First-principles data

Formula  Space group  System  Method  Result  measured
Ti4CN3  Cmmm, #65  +1.2% uniaxial strain along [001]  PBE  electronic density of states near the Fermi level (within about 0.2 eV) 0.383 states/eV per atom; strain energy Es 1.901 meV/atom; σ (uniaxial, tension positive) 5.338 GPa  -
Na3V6N11  P4bm  -  PBEsol  average electron effective mass 1.41 m_e  -
TaSbO5  Pm  -  PBE  hole effective mass (harmonic mean over directions) 2.100 m_e  -
gamma′-Ni3Al  -  -  r²SCAN  electronic density of states near the Fermi level (within about 0.2 eV) 0.563 states/eV per atom; mean Fermi speed 3.159 10⁵ m/s; spin polarization near the Fermi level -61.55 %; maximum site-projected spin moment 0.382 μB  ordered moment 0.075 μB (cubic Cu3Au type (L1_2), for Ni, magnetisation)